AgAl in R-3m, #166 by r²SCAN -> mean density of states in a window of roughly ±0.2 eV centred on EF 0.298 states/eV per atom
MgZnTe2 in P3m1, #156 by SCAN (remark: doubtful: it includes the strain energy of another functional's geometry) -> formation energy per atom -0.71 eV per atom
A15 V3Pb in Pm-3n, #223, [111] axis strained uniaxially by -0.8% by GGA-PBE -> mean density of states in a window of roughly ±0.2 eV centred on EF 1.351 states/eV per atom, E_strain 0.008 meV atom⁻¹, uniaxial stress σ (positive in tension) -0.182 GPa
B2 RuTi in Pm-3m, #221 by GGA-PBE -> crystal density 8.442 g/cm³, mean distance to the closest neighbouring atom 2.670 Å, cell parameter a 3.083 Å, mean bond length between the Ti site and its 8 nearest neighbours 2.670 Å; vs observed: a = 3.06 Å
Mo2S3Te in P-6m2, #187, under biaxial strain of -1% in the (0001) plane by MACE-MPA-0+D3(BJ) (machine-learned potential) -> volume 18.8 Å³ per atom
MgO in Fm-3m by r²SCAN -> directionally averaged hole effective mass (harmonic mean) 0.880 mₑ
K3NaMnCl6 in R-3c, no spin by LDA -> volume 22.3 Å³ per atom; vs observed: K3NaMnCl6 (R-3c): volume 26.80 Å³/atom (diffraction)
LuBiTi2O6 in P4/mmm, #123 by HSE06 -> computed energy band gap 0.00 eV
Cs2LiAsBr6 in P4/mmm, #123 by SevenNet-0 (machine-learned potential) -> formation energy per atom -1.33 eV per atom
Sr2HfSnO6 in P4/mmm, #123, P = 4 GPa by HSE06@PBE -> computed lowest direct band-gap energy E_dir 4.786 eV
In2AlAs3 in P3m1, #156, [11-20] axis strained uniaxially by -1.2% by B3LYP -> computed energy band gap 1.26 eV
HfWTi2O8 in Cm, +4.5% uniaxial strain along [010] by r²SCAN -> maximum first-shell bond length around oxygen 2.247 Å, mean transverse strain ε_trans -1.039 %
HgCdSTe in R3m, #160 by RPBE -> volume 32.7 Å³ per atom
Heusler Ni2MnSn in Fm-3m, #225 by LDA (VWN) -> mean density of states in a window of roughly ±0.2 eV centred on EF 0.693 states/eV per atom, average vF 4.262 10⁵ m/s, DOS spin polarization near EF -27.40 %, largest atomic spin magnetic moment 3.435 μB
Li2Cu2NCl in Immm, #71, (010) in-plane biaxial strain of +1.5%, no out-of-plane cell relaxation by r²SCAN (remark: doubtful) -> directionally averaged hole effective mass (harmonic mean) 1.531 mₑ
PdCoSi4 in R-3m, #166, P = 1.5 GPa by r²SCAN -> volume 13.9 Å³ per atom
LiMgPt4 in P-6, #174, under biaxial strain of +2.4% in the (0001) plane by MACE-MPA-0 (machine-learned potential) -> volume 15.6 Å³ per atom
MnFe2Pd9 in P4/mmm by GGA-PBE -> net magnetic moment μ 1.12 Bohr magnetons per atom
half-Heusler MgAuSn by GGA-PBEsol -> bulk modulus K 78 GPa
WMo5N6 in C2/m, +3% uniaxial strain along [001] by PET-MAD-S 1.6 (machine-learned potential) -> volume 10.1 Å³ per atom
lithium aluminate in P3m1, #156 by GGA-PBE -> computed energy band gap 2.00 eV
BaSrHf2O6 in Fm-3m, #225 by GGA-PBE -> volume 14.4 Å³ per atom
TiNiGeSi in Pmn21 by GGA-PBEsol -> volume 13.4 Å³ per atom
Fe3Co3Ni4 in P4mm, #99 by SevenNet-0 (machine-learned potential) -> volume 10.9 Å³ per atom
B20 RuGe in P213, +2% biaxial strain in the (111) plane, other dimensions held by GGA-PBEsol (remark: doubtful: the gap is so narrow that the bands may be crossed or inverted) -> computed energy band gap 0.09 eV; vs observed: unstrained RuGe (B20 cubic, P213): band gap 0.15 eV (ceramic, electrical resistivity)
zinc-blende CdSe in F-43m, +2.25% shear strain between [001] and [110] by HSEsol -> computed energy band gap 1.32 eV; vs observed: unstrained CdSe (zincblende, F-43m): band gap 1.7 eV (300 K)
Al2Ga3P5 in R3m, #160 by GGA-PBE -> effective mass of electrons 0.38 mₑ
akimotoite (magnesium metasilicate) in R-3, #148 by WC (remark: doubtful: it includes the strain energy of another functional's geometry) -> ΔE relative to Pbcn 8.86 meV atom⁻¹
LuNi2Si2 in I4/mmm, #139, under biaxial strain of -3% in the (001) plane by optB88-vdW -> min. optical phonon freq. at Γ (imag. as negative) 97.54 1/cm
TiSe2O6 in P2_1/c, #14, under biaxial strain of +1.5% in the (100) plane by HSE03 -> computed energy band gap 3.69 eV
Hf3NbO8 in I-42m, #121, [001] axis strained uniaxially by -1.5% by GGA-PBE -> volume 11.1 Å³ per atom
MnVAsSb in P3m1, at 4 GPa by GGA-PBEsol -> relative change in volume ΔV/V0 -3.700 %